{"formula": "Ba5Ca3Nb9O27", "sg": "R3", "case": "compare: mixture", "xc": "BEEF-vdW", "DFT formation energy E_form (BEEF-vdW) [eV/atom]": -2.841, "standard deviation σ_BEEF of the formation energy E_f [eV/atom]": 0.298, "ensemble spread of the energy of decomposition into competing phases [meV per atom]": 13, "ensemble fraction with E < E(competing-phase mixture) [%]": 0.0}
{"formula": "monoclinic Ta3Rb4SbO12", "sg": "C2", "xc": "G0W0 with spin-orbit coupling", "computed Eg [eV]": 5.85}
{"formula": "tetragonal LaNb3Pb intermetallic", "sg": "P4/nmm", "xc": "DFT (r2SCAN)", "heat of formation [eV/atom]": -0.17}
{"formula": "triclinic KIO3", "sg": "P1", "xc": "DFT (r2SCAN)", "hydrostatic charge constant (dh) [pC/N]": 19.0, "largest shear piezoelectric strain constant [pC/N]": 36.1, "largest squared coupling factor of the thickness-shear mode [%]": 19.0}
{"formula": "3R-NbS2", "xc": "r2SCAN+rVV10", "volume [Å3/atom]": 19.7}
{"formula": "BaPdAl", "sg": "P213", "xc": "DFT (PBEsol)", "heat of formation [eV/atom]": -0.57}
{"formula": "orthorhombic TiVB4 (titanium vanadium boride)", "sg": "Immm", "xc": "DFT (r2SCAN)", "highest Γ-point phonon frequency without LO–TO splitting [1/cm]": 915, "lowest optical phonon frequency [1/cm]": 294, "RMS phonon frequency [1/cm]": 581}
{"formula": "trigonal SnSiP", "sg": "P-3m1", "xc": "optB86b-vdW", "heat of formation [eV/atom]": -0.04}
{"formula": "monoclinic ZnAg2SiO4", "sg": "P2/c", "case": "temperature: 300", "xc": "Boltzmann equation in PET-MAD, on a structure that the potential relaxed and DFT didn't", "direction-averaged lattice thermal conductivity at room temperature from the phonon BTE with a machine-learning interatomic potential [W/(m K)]": 5.62, "MLIP-BTE lattice thermal conductivity κL in the best-conducting direction at room temperature [W/(m K)]": 7.41, "lowest directional lattice thermal conductivity at room temperature from the Boltzmann transport equation with a machine-learning interatomic potential [W/(m K)]": 3.99, "ratio of κL along the most conductive direction to that along the least conductive at room temperature (Boltzmann transport, ML interatomic potential)": 1.86, "directionally averaged lattice thermal conductivity κL of the isotopically pure crystal at room temperature from the phonon BTE with an ML potential [W/(m K)]": 5.70, "average phonon linewidth-to-frequency ratio at room temperature from the Boltzmann transport equation with a machine-learned interatomic potential [%]": 2.1}
{"formula": "trigonal Rb2OTe", "sg": "P321", "xc": "r2SCAN with independent particles and HSE06's gap", "ε∞ (IPA)": 3.78, "Abbe coefficient": 10.3, "spread in the absorption edge across light polarizations [eV]": 0.14, "theoretical maximum solar cell efficiency for a film 500 nm thick [%]": 2.5, "absorption coefficient at 589 nm [per μm]": 0.00}
{"formula": "orthorhombic NaCaSb (sodium calcium antimonide)", "sg": "Pnma", "xc": "r2SCAN+rVV10", "mass per unit volume [g/cm3]": 3.57, "cohesive energy [eV/atom]": 3.01}
{"formula": "tetragonal Mo2TcAlSi5 (molybdenum technetium aluminum silicide)", "sg": "I4mm", "xc": "DFT (r2SCAN)", "volume [Å3/atom]": 13.4}
{"formula": "BaAl2Si2", "sg": "I4/mmm", "case": "compare: structure", "xc": "RPBE against the same structure", "RPBE energy above the lower-energy polymorph in the attempt's report [meV per atom]": 11}
{"formula": "alpha-TiNBr", "sg": "Pmmn", "xc": "hybrid DFT (HSE06)", "computed Eg [eV]": 1.57}
{"formula": "hexagonal LiMg2Zn3 intermetallic", "sg": "P6_3/mmc", "xc": "DFT (r2SCAN)", "width of the photon-energy range with indefinite permittivity [eV]": 0.00, "chroma in the L*a*b* color space": 1, "lightness L*": 91, "a*": 0.00, "CIELAB yellow-blue coordinate b*": -1, "lowest plasma energy Ep over electric-field directions [eV]": 6.17}
{"formula": "Li5Pt3Sb3", "sg": "I-4m2", "case": "wavelength: 633, thickness: 10", "xc": "DFT (PBEsol)", "lowest plasma energy Ep over electric-field directions [eV]": 5.99, "median-to-maximum ratio of the plasma frequencies along the three principal axes": 1, "optical transmission window width above the lowest-energy plasmon [eV]": 0.00, "reflectance at 633 nm [%]": 75, "−Re(ε)/Im(ε) at a wavelength of 633 nm": 2.42, "lightness L*": 68}
{"formula": "monoclinic SnCaSiS4", "sg": "P2_1", "xc": "hybrid DFT (HSE06)", "computed direct band gap [eV]": 2.47}
{"formula": "triclinic Bi4O7 (bismuth oxide)", "sg": "P-1", "case": "gap: HSE06, wavelength: 589, thickness: 500", "xc": "r2SCAN+rVV10 with independent particles and HSE06's gap, where absorption reaches 1 per μm", "remark": "by direct transitions alone, 0.25 eV above the indirect gap", "photon energy at α = 1 × 10⁴ cm⁻¹ [eV]": 2.42}
{"formula": "orthorhombic Sr3Ga2N4 (strontium gallium nitride)", "sg": "Pnna", "xc": "DFT (r2SCAN)", "high-frequency dielectric constant": 5.54, "lowest zone-centre optical mode frequency [1/cm]": 35, "highest Γ-point phonon frequency including LO–TO splitting [1/cm]": 647, "mean wavenumber of the polar vibrational modes [1/cm]": 68}
{"formula": "orthorhombic PbO (lead oxide)", "sg": "Ibam", "xc": "r2SCAN+rVV10", "modulus of rigidity [GPa]": 14.9, "modulus of elasticity [GPa]": 38}
{"formula": "layered hexagonal MoMgN2", "xc": "DFT (r2SCAN)", "mass per unit volume [g/cm3]": 6.34, "decomposition energy ΔEd (compound minus competing phases) [meV per atom]": -211}
{"formula": "trigonal Bi3TeBr7", "sg": "P3m1", "xc": "HSE06+D3", "net magnetic moment μ [Bohr magnetons per atom]": 0.00}
{"formula": "rhombohedral LiIn2P2 (lithium indium phosphide)", "sg": "R-3m", "xc": "r2SCAN+rVV10", "computed Kane parameter Ep for the transition across the lowest direct bandgap [eV]": 3.13, "computed optical absorption edge minus bandgap [eV]": 0.33}
{"formula": "tetragonal NaAlSe2 (sodium aluminum selenide)", "sg": "I-42d", "measured": "NaAlSe2 (C2/c): volume 24.88 Å³/atom (diffraction)", "xc": "DFT (PBEsol)", "volume [Å3/atom]": 25.8}